Computed values

* SbF3 (Ama2): r²SCAN+D3 theoretical energy band gap 5.07 eV [experiment: optical gap = 4.3 eV (UV-vis-NIR absorption edge)]
* Ca2MgAl3 (R-3m): phonons alone in PBEsol, at 300 K electron MFP at 300 K 9.3 nm
* CaSiF6 (Fm-3m): r²SCAN (remark: without LO-TO splitting) highest optical phonon frequency at Γ 717 cm⁻¹
* La2MgNi2 (P4/mbm): PBEsol electron-phonon resistivity at 300 K along the direction of highest conductivity 42.22 μΩ·cm, maximum-to-minimum directional resistivity ratio 1.29, resistivity due to phonon scattering at 77 K, calculated with Ziman's formula 10.17 μΩ·cm, temperature coefficient of the phonon-limited resistivity at 300 K 0.35 % per K, electron mean free time in the Drude model at 300 K 8.8 fs, ħω_p (PBEsol) 3.34 eV
* La3Cu4P4O2 (I4/mmm): r²SCAN+rVV10 maximum plasma frequency over all directions 3.23 eV, plasma frequency anisotropy (ωp,max − ωp,min) 2.21 eV
* NaCaTaS4 (Pnma): r²SCAN+rVV10 theoretical energy band gap 2.94 eV
* NbON (I4_1md): r²SCAN E_form -1.91 eV atom⁻¹
* LuRh2Sn (I4/mmm): PBEsol E_form -0.84 eV atom⁻¹
* ReGaSi (P4/nmm): HSE06 theoretical energy band gap 0.70 eV
* K2BH4 (P3m1): r²SCAN+rVV10, for the best-conducting or the mean polarisation photon energy at which the imaginary part of the interband dielectric function reaches 1 (highest-conductivity polarization or polarization average) 6.94 eV, lowest plasmon resonance energy (max-conductivity or avg. polarization) 2.12 eV
* HfTaN2 (P6_3/mmc): r²SCAN net spin moment 0.00 μ_B/atom
* CsAu2F7 (P1): at 0 K, r²SCAN max. clamped EO coefficient rij 3.54 pm/V, maximum clamped electro-optic figure of merit n³r 12.7 pm/V, clamped n³r/ε in the optimal direction (ε parallel to the applied field) 3.24 pm/V
* Li18Cu5Cl15 (Amm2): r²SCAN, for the best-conducting or the mean polarisation lowest plasmon resonance energy (max-conductivity or avg. polarization) 1.84 eV
* PdAg5CdIn (P4/mmm): r²SCAN net spin moment 0.00 μ_B/atom
* ZnS (P3m1): r²SCAN, of the electrons alone, at long wavelengths refractive index 2.329, Δn 0.006 [experiment: ZnS (sphalerite, F-43m): refractive index = 2.37 (at 589 nm, mineral); ZnS (wurtzite, P63mc): size of the birefringence = 0.02]
* SrBiO2Cl (Cmcm): r²SCAN+D3 D_calc 6.17 g/cm3, decomposition energy ΔEd (compound minus competing phases) -55 meV/atom
* NbMo2ReTe8 (Pmm2): HSE06 theoretical minimum direct band gap 1.13 eV
* Ac2RuZn (Fm-3m): r²SCAN E_form -0.09 eV atom⁻¹
* BiTeBr (Pnma): HSE06 theoretical minimum direct band gap 1.71 eV [experiment: BiTeBr (P3m1): smallest direct gap = 0.59 eV (absorption edge)]
* BaZr(AsO4)2 (C2/m): r²SCAN+rVV10 E_form -2.43 eV atom⁻¹
* CsLa2GeCl2 (P-3m1): r²SCAN+rVV10, from the Fermi surface ⟨ħω_p⟩ 2.73 eV
* Cs2Te4O9 (R3m): r²SCAN D_calc 4.98 g/cm3, decomposition energy ΔEd (compound minus competing phases) 146 meV/atom, cohesive energy 3.58 eV atom⁻¹
* BaSr2Br5Cl (Pm): r²SCAN E_form -2.53 eV atom⁻¹
* NaSnBr3 (P6_3): r²SCAN, of the electrons alone, at long wavelengths Δn 0.037, refractive index 2.083
* Zn(OH)F (R3m): r²SCAN+rVV10 average volume per atom 10.0 Å3/atom [experiment: Zn(OH)F (Pnma): volume = 9.38 Å³/atom (diffraction)]
* NbZnAl2 (P4/mmm): linear response in r²SCAN λep 0.42
* NaCa2Pd2 (Immm): r²SCAN intrinsic resistivity at 300 K 7.3 μΩ·cm
* Ga2IBr4Cl3 (P2): rev-vdW-DF2 net spin moment 0.00 μ_B/atom
* ThTe (Pm-3m): r²SCAN+rVV10 solar absorption efficiency of a flat surface 50 %, localized surface plasmon resonance quality factor −ε1/ε2 at 633 nm 0.00, reflectance at 633 nm 37 %, luminous transmittance in daylight (200 nm film) 0.0 %, polarised reflectance contrast ΔR at 633 nm 0 points, ratio of the second-largest to the largest principal plasma energy 1
* HgMoO4 (C2/c): r²SCAN+rVV10 (remark: without LO-TO splitting) highest optical phonon frequency at Γ 926 cm⁻¹
* NaGaGeSe4 (I-4): r²SCAN+rVV10 average volume per atom 27.1 Å3/atom
* La2ZnO4 (I4/mmm): a calculation of effective masses (r²SCAN on HSE06's structure, without spin-orbit coupling) hole effective mass in the lightest direction 0.47 m_e, energy separation to the next band at the valence band maximum 1.86 eV, minimum interband spacing to the next-higher band over near-edge electron states 1.15 eV, minimum splitting between the top two valence bands near the VBM 1.77 eV